demicheleite-(Cl) (BiSCl) (Pnma), on the r2SCAN+rVV10 structure | HSE06 with spin-orbit coupling | calculated min. direct gap: 1.97 eV [experiment: band gap = 1.89 eV (SbSI type)]
CuRbSe3Zr (#63) | HSEsol | calculated min. direct gap: 0.94 eV [experiment: band gap = 0.95 eV (diffuse reflectance)]
tetragonal InSe2Tl | AM05 | calculated min. direct gap: 0.54 eV [experiment: smallest direct gap = 1.36 eV (TlSe type, single crystal, forbidden direct transition, extrapolated to zero pressure, optical absorption)]
Si2ON2 (Cmc21) | rev-vdW-DF2 | calculated min. direct gap: 4.92 eV
Ag2RbS4Sb (#154) | r²SCANh | calculated min. direct gap: 1.88 eV
AgO3Ta (#161), geometry optimized with r2SCAN | an optimally tuned hybrid with spin-orbit coupling | calculated min. direct gap: 4.66 eV
cubic GeMg2 | HSE06 | calculated min. direct gap: 1.72 eV [experiment: smallest direct gap = 1.64 eV (antifluorite, E0 transition at k = 0, tentative assignment, electroreflectance)]
PrLuSe3 (Cmcm) | vdW-DF3-opt2 (remark: 4f levels left out) | calculated min. direct gap: 0.81 eV